DFT results

La4Rh in I41/amd, Sr substituting for La, 1 in 24
functional: r²SCAN
near-Fermi-level density of states (DOS, window half-width ≈ 0.4 eV): 1.162 states/eV per atom

SrScP in P4/nmm, no. 129, Cl incorporated on the P sublattice, site fraction 1/8
functional: TM
near-Fermi-level density of states (DOS, window half-width ≈ 0.4 eV): 0.871 states/eV per atom

TaMnIrRh in I-4m2, Co substituting for Mn, 1 in 8
functional: HSE
remark: doubtful: it relaxed to a cell whose proportions differ from the given one's by over 8%
near-Fermi-level density of states (DOS, window half-width ≈ 0.4 eV): 0.276 states/eV per atom
spin polarisation in the vicinity of the Fermi level: 1.35 %
net spin magnetisation per cell: 2.377 Bohr magnetons
largest single-site spin moment (m_max): 4.351 Bohr magnetons

Zr6AuSn in Pm-3, no. 200, Ga incorporated on the Sn sublattice, site fraction 1/4
functional: r²SCAN
near-Fermi-level density of states (DOS, window half-width ≈ 0.4 eV): 0.811 states/eV per atom

Sr6IrRh in Amm2, no. 38, neutral Sr-site vacancy (site 2 of 4), supercell of 24 atoms
functional: HSE
near-Fermi-level density of states (DOS, window half-width ≈ 0.4 eV): 0.495 states/eV per atom

CaRu2BGe2 in P4/mmm, no. 123
functional: HSE
near-Fermi-level density of states (DOS, window half-width ≈ 0.4 eV): 0.265 states/eV per atom

A15 Nb3Sn in Pm-3n, no. 223
functional: rev-vdW-DF2
near-Fermi-level density of states (DOS, window half-width ≈ 0.4 eV): 1.178 states/eV per atom

L10 VRh, Ge incorporated on the Rh sublattice, site fraction 1/16
functional: HSEsol
near-Fermi-level density of states (DOS, window half-width ≈ 0.4 eV): 0.662 states/eV per atom

Zr2PdSi2 in P4/mbm, neutral Pd-on-Zr antisite, 40-atom cell
functional: GGA-PBEsol
remark: doubtful: the average over energy may be far from the value at the Fermi level itself, and can even change the other way
near-Fermi-level density of states (DOS, window half-width ≈ 0.4 eV): 0.447 states/eV per atom

Ta2W2S3Se5 in Pm, neutral Ta vacancy (site 1 of 2), 24-atom cell
functional: r2SCAN+D3(BJ)
near-Fermi-level density of states (DOS, window half-width ≈ 0.4 eV): 0.232 states/eV per atom

Mo5Si3 in C2/c, Li substituting for Si (next to 8 Mo and 2 Si), 1 in 12
functional: r2SCAN+rVV10
near-Fermi-level density of states (DOS, window half-width ≈ 0.4 eV): 0.576 states/eV per atom

Ba2MgAu3Ge4 in P-4m2, Ga substituting for Ge (site 1 of 3), 1 in 16
functional: r²SCAN
near-Fermi-level density of states (DOS, window half-width ≈ 0.4 eV): 0.361 states/eV per atom

ZrNbSn in I4/mmm, no. 139, Pb incorporated on the Sn sublattice, site fraction 1/10
functional: r2SCAN+rVV10
near-Fermi-level density of states (DOS, window half-width ≈ 0.4 eV): 0.553 states/eV per atom

Y2CoNiB2N2 in P-4m2, no. 115, neutral Ni-site vacancy, supercell of 32 atoms
functional: GGA-PBEsol
near-Fermi-level density of states (DOS, window half-width ≈ 0.4 eV): 0.330 states/eV per atom

Zr3NiO in Cmcm, no. 63, Si incorporated on the Ni sublattice, site fraction 1/6
functional: N12
near-Fermi-level density of states (DOS, window half-width ≈ 0.4 eV): 0.715 states/eV per atom

HfPt3Se5Te3 in P3m1, no. 156, neutral Pt-site vacancy (site 3 of 3), supercell of 36 atoms
functional: rVV10
near-Fermi-level density of states (DOS, window half-width ≈ 0.4 eV): 0.395 states/eV per atom

Ti2AlO5 in Cmcm, no. 63
functional: GGA-PBEsol
near-Fermi-level density of states (DOS, window half-width ≈ 0.4 eV): 0.419 states/eV per atom
VRH shear modulus G: 80.76 GPa
polycrystalline Young's modulus (Hill): 212.2 GPa
Poisson's ratio from the Hill-averaged bulk and shear moduli: 0.314
longitudinal acoustic velocity (polycrystalline average): 8.705 km/s
transverse elastic wave velocity in the polycrystal: 4.535 km/s

Cs2WOBr5 in I4mm, no. 107
functional: AM05
remark: doubtful: the average over energy may be far from the value at the Fermi level itself, and can even change the other way
near-Fermi-level density of states (DOS, window half-width ≈ 0.4 eV): 0.283 states/eV per atom

SnGe in Cm, no. 8
functional: SG4
near-Fermi-level density of states (DOS, window half-width ≈ 0.4 eV): 0.110 states/eV per atom

Ni8CuSn2Sb in Cm, neutral Sb-on-Cu antisite, 48-atom cell
functional: r2SCAN+SOC
near-Fermi-level density of states (DOS, window half-width ≈ 0.4 eV): 0.700 states/eV per atom

MgAg3 in C2/m, no. 12, neutral Mg-on-Ag antisite (site 3 of 3), supercell of 32 atoms
functional: HSE
near-Fermi-level density of states (DOS, window half-width ≈ 0.4 eV): 0.235 states/eV per atom

C38-type MnAlGe
functional: GGA-PBEsol
near-Fermi-level density of states (DOS, window half-width ≈ 0.4 eV): 0.550 states/eV per atom
spin polarisation in the vicinity of the Fermi level: -40.10 %
largest single-site spin moment (m_max): 1.754 Bohr magnetons
experiment: ordered moment 1.4 μB (powder, for Mn, neutron diffraction)

SrIr2Zn in R-3m, no. 166, Ni incorporated on the Ir sublattice, site fraction 1/16
functional: GGA-PBEsol
near-Fermi-level density of states (DOS, window half-width ≈ 0.4 eV): 0.670 states/eV per atom

Hf2TiInC in P2/m, no. 10, Na incorporated on the Hf sublattice, site fraction 1/12
functional: r2SCAN+SOC
near-Fermi-level density of states (DOS, window half-width ≈ 0.4 eV): 0.585 states/eV per atom